## Ge2SiN4 (#74), -0.75% biaxial strain parallel to (001)
PBE0 results
calculated direct band gap: 4.475 eV

## Ti4C2AsSe (#187)
r2SCAN+SOC results
volume per atom: 13.3 Å^3/atom

## Zr3MoCN3 (#38)
HSE06 results
remark: doubtful: the k-mesh, or the interpolation on it, may be too coarse
D(E) averaged from about 0.2 eV below to about 0.2 eV above EF: 0.244 states/eV per atom

## Ta2TiSiC4 (P3m1)
HSE06 results
bulk modulus B: 206 GPa

## TaW2MoN4 (Pmm2)
PET-MAD-S 1.6 (machine-learned potential) results
bulk modulus B: 298 GPa

## W2TaAl3 (#65)
PBEsol results
bulk modulus B: 193 GPa

## Sr3CaSO3 (#38)
r2SCAN+D3(BJ)-ATM results
mh* (harmonic average over directions): 0.809 mₑ
frequency of the highest optical mode at Γ in the computed cell: 401.2 cm⁻¹

## Sc3InO6 (#148)
PBEsol results
lowest ω_opt(Γ) (< 0 if imaginary): 109.2 cm⁻¹
average high-frequency dielectric constant: 4.588
isotropically averaged refractive index n(λ → ∞): 2.142
birefringence (ne − no): -0.005

## β-elemental tin, -1.5% [110] uniaxial strain
GFN1-xTB (tight binding) results
volume per atom: 22.2 Å^3/atom
expt.: unstrained Sn (I41/amd): volume 27.06 Å³/atom (298 K, diffraction)

## B2 TiRu (#221)
r2SCAN results
D(E) averaged from about 0.2 eV below to about 0.2 eV above EF: 0.222 states/eV per atom
average Fermi velocity: 7.463 10⁵ m/s

## ScIn2N3 (#156), +1% biaxial strain parallel to (0001)
LAK results
calculated direct band gap: 1.286 eV

## HfZrNiSi3 (#38), in the unit cell of HfTiNiSi3
PBEsol results
remark: without LO-TO splitting
highest phonon wavenumber at q = 0 (without LO–TO splitting): 413 cm⁻¹

## YAsO3 (#160)
LDA results
volume per atom: 16.5 Å^3/atom

## Ti4NiPt3Ge4 (P-43m)
HSE06 results
calculated bandgap energy: 1.08 eV

## SrNiAuCd (R3m)
MACE-MPA-0 (machine-learned potential) results
C44: 15.46 GPa
ν_VRH: 0.318
longitudinal wave velocity of the polycrystalline aggregate: 3.057 km s⁻¹
transverse acoustic velocity vT in polycrystalline form: 1.580 km s⁻¹
Debye temperature from elastic constants: 181.9 K

## LuTaN2O (Pmc21)
r2SCAN results
enthalpy of formation: -2.13 eV per atom